DFT results

r²SCAN predicts that orthorhombic CsZnI3 (space group No. 36) (at 6 GPa) (remark: without LO-TO splitting) has an ω_max(Γ) of 222 cm-1. PBEsol predicts that trigonal caesium bismuth bromide (space group No. 164) (ε_biax = +3% in the (0001) plane) (remark: without LO-TO splitting) has an ω_max(Γ) of 185 cm-1. Experiment gives unstrained Cs3Bi2Br9 (P-3m1) a highest zone-centre phonon of 191.1 cm⁻¹ (powder, 295 K, Raman scattering).